r2SCAN+U predicts that GeNiO₇Si₂ (P1, no. 1) (remark: the magnetic order is undecided) has a largest atom-resolved magnetic moment of 1.71 Bohr magnetons, a magnetization of 0.21 T and an energy of the lowest non-ferromagnetic order relative to the ferromagnetic state of 0.0 meV per magnetic atom.
r²SCAN gives Gd₂O₇Si₂ (Fd3̄m, no. 227) a largest atom-resolved magnetic moment of 6.76 Bohr magnetons, a magnetization of 0.00 T and an energy of the lowest non-ferromagnetic order relative to the ferromagnetic state of -5 meV per magnetic atom.
HSEsol gives CoMnSe₂ (I4̄2d, no. 122) a largest atom-resolved magnetic moment of 4.34 Bohr magnetons, a magnetization of 0.25 T and an energy of the lowest non-ferromagnetic order relative to the ferromagnetic state of -125 meV per magnetic atom.
In experiments on Mn2CoSn (F-43m), the saturation moment per atom is 0.745 μB (polycrystal, 5 K, SQUID). r²SCAN gives Mn2CoSn (Imm2) a largest atom-resolved magnetic moment of 3.71 Bohr magnetons, a magnetization of 0.00 T and a magnitude of the spin polarization at the Fermi level of 0.00 %.
r²SCAN gives Ca₂FeH₆Pd (P4/mmm, no. 123) (remark: the magnetic order is undecided) a largest atom-resolved magnetic moment of 0.68 Bohr magnetons, a magnetization of 0.09 T, a magnitude of the spin polarization at the Fermi level of 54 % and an energy of the lowest non-ferromagnetic order relative to the ferromagnetic state of -5 meV per magnetic atom.
r²SCAN gives CoS (R3m, no. 160) a largest atom-resolved magnetic moment of 0.59 Bohr magnetons, a magnetization of 0.00 T, a magnitude of the spin polarization at the Fermi level of 0.00 % and an energy of the lowest non-ferromagnetic order relative to the ferromagnetic state of -6 meV per magnetic atom.
r2SCAN+U predicts that LaCu2CmO4 (R-3m) has a largest atom-resolved magnetic moment of 6.44 Bohr magnetons, a magnetization of 0.00 T and an energy of the lowest non-ferromagnetic order relative to the ferromagnetic state of -17 meV per magnetic atom.
r²SCAN gives BaMn2Sn2 (I4/mmm) a largest atom-resolved magnetic moment of 4.15 Bohr magnetons, a magnetization of 0.00 T, a magnitude of the spin polarization at the Fermi level of 0.00 % and an energy of the lowest non-ferromagnetic order relative to the ferromagnetic state of -93 meV per magnetic atom.